DFT (PBEsol) run on YCuS2 (space group P2/m, #10) (remark: doubtful) finished: ε_s = 15.5
DFT (PBEsol) run on CsSnF2Br (space group Cm, #8), -0.75% uniaxial strain along [010] finished: ε_s = 13.0
DFT (PBEsol) run on K2LiScI2Br4 (space group I4/m, #87), +1.5% biaxial strain in the (110) plane, other dimensions held finished: ε_s = 14.4
r2SCAN+D3(BJ) run on ilmenite-type MgSnO3 (space group R-3) finished: ε_s = 9.8 [measured: MgSnO3 (phase not stated): static permittivity = 33 (ceramic, 293 K, at 1 MHz)]
r2SCAN meta-GGA run on NbSbP2O10 (space group P4mm), +0.8% biaxial strain in the (001) plane finished: ε_s = 11.7
DFT (PBEsol) run on Li2MgCdAs2 (space group P-4m2, #115) (remark: doubtful) finished: ε_s = 16.3
r2SCAN meta-GGA run on Y2Ge2O7 (space group P2_1/m, #11) finished: ε_s = 10.1
DFT (PBEsol) run on KLuRuH6 (space group F-43m) finished: ε_s = 20.4
DFT (PBEsol) run on K2NaAuO (space group P4/mmm) (remark: doubtful) finished: ε_s = 13.1
r2SCAN meta-GGA run on beta-Al2TiO5 (space group Cmcm), -2.4% uniaxial strain along [010] finished: ε_s = 13.7
r2SCAN meta-GGA run on BaAlGaB2O7 (space group R3, #146), +1.2% uniaxial strain along [11-20] finished: ε_s = 6.4
r2SCAN+D3(BJ) run on SrBi2TiO6 (space group R3, #146), at 4 GPa finished: ε_s = 32.7
r2SCAN+D3(BJ)-ATM run on Cs2GeF2Cl4 (space group I4/mmm, #139) finished: ε_s = 5.6
N12 run on AgCdIrH6 (space group F-43m) finished: ε_s = 27.4
DFT (PBEsol) run on BaAgBiS3 (space group P2_1/m, #11) (remark: doubtful) finished: ε_s = 31.7
DFT (PBEsol) run on CsSiS3 (space group P-1, #2) finished: ε_s = 8.5
r2SCAN meta-GGA run on KBaAs (space group F-43m, #216) finished: ε_s = 9.7
r2SCAN+D3(BJ)-ATM run on Ba2LaSbO6 (space group C2/m, #12) finished: ε_s = 21.2 [measured: Ba2LaSbO6 (R-3): static permittivity = 15.8 (polycrystal, resonant modes of a filled microwave cavity)]
r2SCAN meta-GGA run on Zn2Cd2SeS3 (space group P1, #1) finished: ε_s = 10.6
DFT (PBEsol) run on InAl3Ga2N6 (space group Cm, #8), -3% biaxial strain in the (001) plane finished: ε_s = 9.5
DFT (PBEsol) run on SrGaInS4 (space group P4/nbm) finished: ε_s = 11.8
DFT (PBEsol) run on AuRhS2 (space group R-3m, #166) (remark: doubtful) finished: ε_s = 15.0
r2SCAN meta-GGA run on Ga2Al3P4As (space group Imm2, #44), +2.4% biaxial strain in the (010) plane finished: ε_s = 10.8
DFT (PBEsol) run on RaMg2SeS2 (space group Immm, #71) finished: ε_s = 14.8